Simulation summary

| Crystal | Symmetry | Case | Method | Remark | Result | experiment |
|---|---|---|---|---|---|---|
| rhombohedral C2 Ge6 Si7 Sn1 | R3m | biaxially strained by +1.6% in the (0001) plane, cell otherwise fixed | BEEF-vdW | - | energy relative to the unstrained cell 5.987 meV/atom; mean in-plane stress, positive in tension 2.982 GPa | - |
| SC16 gallium arsenide | - | (001) in-plane biaxial strain of +2.4% | r2SCAN+D3(BJ)-ATM | - | volume 21.5 Å³/atom | unstrained GaAs (F-43m): volume 22.59 Å³/atom (diffraction) |
| tetragonal Ag6 Ca1 Ge2 | P4/mmm | (001) in-plane biaxial strain of -1% | HSE06 | - | density of states within about 0.2 eV of the Fermi level 0.238 states/eV per atom; energy relative to the unstrained cell 1.069 meV/atom; mean in-plane stress, positive in tension -0.891 GPa | - |
| trigonal S5 Se1 Zr3 | P3m1 | - | TM | doubtful: it includes the strain energy of another functional's geometry | formation energy -1.44 eV/atom | - |
| rhombohedral Ta2 W3 | R-3m | ε_[0001] = -3%, uniaxial | EAM (force field) | - | volume 16.4 Å³/atom | - |
| monoclinic C5H5F3GaN | P21/c | - | rVV10 | - | calculated smallest direct gap 3.458 eV | - |
| B2 PtTi | Pm-3m | at 16 GPa | SevenNet-l3i5 (machine-learned potential) | - | elastic constant C11 200.5 GPa; elastic constant C12 274.4 GPa; elastic constant C44 91.33 GPa | - |
| orthorhombic La1 Pd1 Zn1 | Pnma | ε = +2% along [001], all other strain components zero | BEEF-vdW | - | calculated band gap 0.00 eV | - |
| tetragonal Cu1 In2 La1 Pt1 | P4/nmm | - | PBEsol | doubtful | density of states within about 0.2 eV of the Fermi level 0.665 states/eV per atom | - |
| hexagonal Fe7 Mo1 | P-6m2 | - | r2SCAN | doubtful: it relaxed to a cell whose proportions differ from the given one's by over 8% | density of states within about 0.2 eV of the Fermi level 0.892 states/eV per atom; spin polarisation near the Fermi level -52.05 %; largest spin moment on one atom 3.022 μB | - |
| hexagonal Au1 In4 La12 Pd1 | P-62m | - | PET-OMat-S (machine-learned potential) | - | volume 32.3 Å³/atom | - |
| monoclinic C3H5AuClN | P21/m | at 1 GPa | HSE06+D3(BJ) | without LO-TO splitting | highest zone-center phonon frequency 3178 cm-1 | - |
| rhombohedral Al3 As1 In2 Sb4 | R3m | - | r2SCAN | - | bulk modulus 53 GPa | - |
| monoclinic Au1 Ta2 | C2/m | - | PBEsol | - | bulk modulus 204 GPa | - |
| trigonal Cr1 Ga1 Rh1 | P3m1 | - | PBEsol | doubtful | lowest optical phonon at the zone centre (negative if imaginary) 117.6 cm⁻¹ | - |
| hexagonal InGaO3 | P63/mmc | applied [11-20]–[0001] shear of +2.25% | r2SCAN | - | energy relative to the unstrained cell 1.824 meV/atom; shear stress 2.251 GPa | - |
| tetragonal Be4 Cd1 Te5 | I-4m2 | - | PBEsol | - | mean electron effective mass 0.37 m_e | - |
| monoclinic Al1 Hf1 N6 Zr4 | C2/m | (001) in-plane biaxial strain of +0.5% | r2SCAN | - | density of states within about 0.4 eV of the Fermi level 0.254 states/eV per atom; energy relative to the unstrained cell 0.734 meV/atom; mean in-plane stress, positive in tension 1.864 GPa | - |
| Ag4CuIn3 | P3m1 | -0.8% biaxial strain in the (11-20) plane | PBEsol | - | calculated band gap 0.00 eV | - |
| WFe3Si2 | P4/mmm | - | SCAN+rVV10 | - | density of states within about 0.2 eV of the Fermi level 0.365 states/eV per atom | - |
| orthorhombic tin monoxide | Pca21 | - | HSE06 | - | onset of strong absorption (10 per μm) 3.319 eV; reflectance at 589 nm 20.68 %; refractive index at 589 nm 2.668; extinction coefficient at 589 nm 0.000; refractive index at 193 nm 1.588; extinction coefficient at 193 nm 1.398 | SnO (P4/nmm): refractive index 2.78 (at 589 nm) |
| Hf2Zr2SSe7 | P3m1 | -1.5% biaxial strain in the (0001) plane | r2SCAN+rVV10 | - | lattice constant a 3.698 Å; lattice constant c 24.81 Å; density 6.355 g/cm³; mean distance to the nearest neighbour 2.646 Å; shortest distance from Hf to its first shell of neighbours 2.541 Å; longest distance from Hf to its first shell of neighbours 2.668 Å | - |
| tetragonal Ta5 Zr2 | I4/mmm | - | EAM (force field) | without LO-TO splitting | highest zone-center phonon frequency 195 cm-1 | - |
| trigonal O1 V6 | P-31m | - | HSE06 | - | volume 12.2 Å³/atom | - |